First-principles data

Task: estimate the r2SCAN result for CoGe (P-62m).
Answer: calculated density 8.09 g/cm3, signed distance to the hull of all other phases (positive above) 31 meV atom⁻¹, cohesive energy 4.38 eV/atom and total density of states (TDOS) at E_F 0.27 per eV per atom
When CoGe (Ni3Sn4 type, C2/m) is measured, the density is 8.24 g/cm³ (pycnometric).

Task: estimate the HSEsol result for CdZn3Te4 (P-43m).
Answer: ΔH_f -0.56 eV/atom

Q: What does r2SCAN give for YNi3Zn9 (C2/m)?
A: The volume is 14.0 Å^3/atom.

Q: What does r2SCAN give for LiAgSiS3 (C2221)?
A: The volume is 20.5 Å^3/atom.

Q: What does r2SCAN give for KY2AgO4 (P-3m1)?
A: The magnetic moment per atom is 0.00 μB/atom.

Q: What does r2SCAN give for a TiTaAl2(211) slab (P4/mmm)?
A: The surface energy σ is 2.20 J/m^2.

Q: What does vdW-DF3-opt2 give for Sb3TeBr7 (P3m1)?
A: The volume is 33.2 Å^3/atom.

Task: estimate the r2SCAN+rVV10 result for LiCd2Al5Te10 (P1).
Answer: shear modulus 17 GPa and modulus of elasticity in tension 43 GPa

Q: What does r2SCAN give for the (001) surface of Y2Pd5Si2 (P4/mmm)?
A: The work function is 2.99 eV.

Task: estimate the r2SCAN result for CaZn(AsO4)(OH) (P212121).
Answer: calculated density 4.33 g/cm3, signed distance to the hull of all other phases (positive above) -19 meV atom⁻¹ and cohesive energy 4.52 eV/atom
When it is measured, the density is 4.323 g/cm³ (austinite).

Task: estimate the r2SCAN+U result for Ca5V3O13 (P63/m) (species: O2, start: crystal).
Answer: mass loss as O2 in the first decomposition step 1.4 %

Q: What does r2SCAN give for Cu in dilute solid solution in TaW2 (Cmcm)?
A: The ΔH_sol(Cu) is 1.77 eV, the Cu dissolution enthalpy under solute-saturated conditions is 1.77 eV, the misfit volume of Cu is -4.0 Å³ and the solution enthalpy difference (at saturation minus from the element) is 0.00 eV.

Task: estimate the r2SCAN result for a Re3Pt4(10-10) slab (P63/m).
Answer: work function 4.85 eV

Task: estimate the r2SCAN+rVV10 result for KTaSeS (P63mc).
Answer: calculated density 6.57 g/cm3, signed distance to the hull of all other phases (positive above) 66 meV atom⁻¹ and cohesive energy 4.98 eV/atom

Q: What does r2SCAN give for ScTi2N (Cmmm)?
A: The volume is 15.1 Å^3/atom.

Q: What does PET-MAD give for a Zr2CuSb3(001) slab (P-4m2)?
A: The adsorption energy of intact H2 from a machine-learned potential, with geometries optimized by the same potential is -0.24 eV.

Task: estimate the HSE06, as a correction to r2SCAN+rVV10 result for a NbReO6(001) slab (P-1).
Answer: HSE06 ionisation potential (IP) 9.64 eV and EA (HSE06, most stable surface) 7.70 eV

Q: What does PBEsol give for TlGa26SbAs26 (F-43m)?
A: The ΔH_f is -0.28 eV/atom.

Q: What does r2SCAN give for Ta2W6CoAl (Pmma)?
A: The magnetic moment per atom is 0.00 μB/atom.

Task: estimate the r2SCAN result for half-Heusler HoPdSb.
Answer: shear modulus 50 GPa and modulus of elasticity in tension 127 GPa

Task: estimate the r2SCAN result for WMo2C3 (P-6m2).
Answer: computed band gap E_g 0.00 eV

Task: estimate the r2SCAN result for a CdBeS2(110) slab (I-42d).
Answer: surface energy σ 0.54 J/m^2

Task: estimate the PBEsol result for a HfZr2N3(110) slab (I4/mmm).
Answer: work function 2.37 eV

Task: estimate the r2SCAN result for AgPH2 (P3121).
Answer: K_0 10 GPa

Task: estimate the vdW-DF3-opt2 result for SnGeSe2 (Pm).
Answer: sliding barrier ΔE_slide 3.56 meV/Å^2

Q: What does r2SCAN give for CaRhPdSi (Cmcm)?
A: The ΔH_f is -0.97 eV/atom.

Task: estimate the HSE06 result for Zn2InNbN4 (I-42m).
Answer: computed min. direct gap 3.26 eV and computed band gap with SOC 3.04 eV

Q: What does r2SCAN give for Hf2RuPdAs2 (I-42d)?
A: The magnetic moment per atom is 0.00 μB/atom.

Task: estimate the r2SCAN result for Hf35TlSn3GeC28Sb10 (R3).
Answer: volume 17.9 Å^3/atom

Task: estimate the r2SCAN result for an IrPd8Au3Sn12(010) slab (P2/m).
Answer: surface energy σ 0.97 J/m^2

Q: What does r2SCAN+rVV10 give for CdPdF6 (R-3)?
A: The volume is 13.0 Å^3/atom.
In experiments on it, the volume is 13.40 Å³/atom (diffraction).

Q: What does HSE06 give for MoGaAl (I41md)?
A: The ΔH_f is -0.30 eV/atom.